Experimentally, As (amorphous) has a band gap of 1.18 eV (300 K). When simple cubic As is calculated with AM05, the calculated energy band gap is 0.00 eV. When ordered PtGe$_{0.5}$Si$_{0.5}$ (No. 11) (+0.5% (010) biaxial strain) is calculated with GGA-PBE, the calculated energy band gap is 0.00 eV. We ran GGA-PBEsol on Ti2Si3C5 (R3m) and found that its calculated energy band gap is 0.94 eV. We ran PBE0 on CdHgSnS4 (I-4) and found that its calculated energy band gap is 2.59 eV. When AuSn4 (Ccce) (on the lattice of PdSn4) is calculated with GGA-PBEsol, the calculated energy band gap is 0.00 eV. When Cs2CdPbBr6 (P4/mmm) (+3% biaxial strain in the (100) plane) is calculated with HSE06@PBE, the calculated energy band gap is 1.46 eV. When Sn$_{2}$GeTe$_{3}$ (No. 164) is calculated with HSE06@PBE, the calculated energy band gap is 0.37 eV. In the lab, unstrained Co2Ge (hexagonal, P63/mmc) shows a band gap of 0 eV (metallic, no gap). When Co$_{2}$Ge (No. 62) (uniaxial [100] strain of -2.25%) is calculated with LDA, the calculated energy band gap is 0.00 eV. When a two-dimensional crystal of ordered Hg$_{0.5}$Zn$_{0.5}$Cl$_{2}$ is calculated with HSE06@PBE, the calculated energy band gap is 3.76 eV. We ran HSE06@PBE on MgCd2S3 (P63mc) (+2% biaxial strain in the (10-10) plane) and found that its calculated energy band gap is 2.32 eV. When Zr$_{2}$CN (No. 12) (+1.2% (001) biaxial strain) is calculated with AM05, the calculated energy band gap is 0.00 eV. When ordered Si$_{0.25}$Ge$_{0.75}$O$_{2}$ (No. 71) (-3% (001) biaxial strain) is calculated with GW (G0W0 from PBE), the calculated energy band gap is 5.05 eV. When SnCd$_{5}$ (No. 155) ((0001)-plane biaxial strain: +2%, cell clamped out of plane) is calculated with GGA-PBE, the calculated energy band gap is 0.00 eV. We ran LDA on CrTaS4 (P-6m2) (+1.5% biaxial strain in the (0001) plane) and found that its calculated energy band gap is 0.00 eV. In the lab, GeO2 (P42/mnm) shows a band gap of 4.68 eV (rutile, 10 K, optical absorption). We ran PW91 on rutile GeO$_{2}$ (No. 136) and found that its calculated energy band gap is 1.17 eV. When TiMnN$_{2}$ (No. 194) is calculated with GGA-PBEsol (remark: not the ground state), the calculated energy band gap is 0.00 eV. Experiment gives GaTe (layered, C2/m) a band gap of 1.66 eV (300 K). When ε-GaTe (P-6m2) is calculated with HSE06+D3(BJ), the calculated energy band gap is 0.92 eV. We ran LAK on GaScB$_{2}$N$_{4}$ (No. 38) (uniaxial [010] strain of +1%) and found that its calculated energy band gap is 2.61 eV. We ran GW (G0W0 from PBE) on K2MgH4 (I4/mmm) (+3.6% biaxial strain in the (001) plane) and found that its calculated energy band gap is 5.65 eV. When HgCdMgTe$_{3}$ (No. 156) is calculated with GW (G0W0 from PBE), the calculated energy band gap is 0.82 eV. We ran GGA-PBE on InGaNSb (R3m) (+2.4% biaxial strain in the (0001) plane) and found that its calculated energy band gap is 0.00 eV. When PtHfS$_{2}$Se$_{2}$ (No. 164) is calculated with LDA, the calculated energy band gap is 0.00 eV. We ran PBE0 on cubic perovskite TiPbO$_{3}$ and found that its calculated energy band gap is 3.41 eV. When CuAgRbBr$_{4}$ (No. 131) is calculated with GGA-PBEsol, the calculated energy band gap is 0.00 eV. We ran GGA-PBEsol on GeSi$_{5}$C$_{6}$ (No. 156) (uniaxial [11$\bar{2}$0] strain of -1.5%) and found that its calculated energy band gap is 1.41 eV. In the lab, PbBa2O4 (I4/mmm) shows an optical gap of 1.45 eV (from a Tauc plot, at an unstated temperature, by diffuse reflectance, on a powder). We ran GLLB-SC on Ruddlesden-Popper PbBa$_{2}$O$_{4}$ and found that its calculated energy band gap is 2.48 eV. Measurements on HfO2 (phase not stated) find a band gap of 5.8 eV (approximate). We ran GW (G0W0 from PBE) on anatase HfO2 (I41/amd) and found that its calculated energy band gap is 6.28 eV. When ordered Mo$_{0.375}$W$_{0.625}$N (No. 12) (uniaxial [001] strain of -2.4%) is calculated with TPSS, the calculated energy band gap is 0.00 eV. We ran HSE06@PBE on a two-dimensional crystal of GeSb$_{2}$Te$_{4}$ (at the lattice parameters of SnSb$_{2}$Te$_{4}$) and found that its calculated energy band gap is 1.02 eV. In experiments on unstrained Sn (α), the band gap is 0.0 eV (0 K, direct). We ran LDA on Sn (No. 225) (uniaxial [111] strain of -1.2%) and found that its calculated energy band gap is 0.00 eV. In the lab, unstrained MgSiO3 (enstatite, Pbca) shows a band gap of 8.8 eV (300 K, normal-incidence specular reflectance). We ran GW (G0W0 from PBEsol) on MgSiO$_{3}$ ilmenite (-3% (0001) biaxial strain) and found that its calculated energy band gap is 8.98 eV. We ran HSE on TiSiO4 (Cmmm) and found that its calculated energy band gap is 2.66 eV.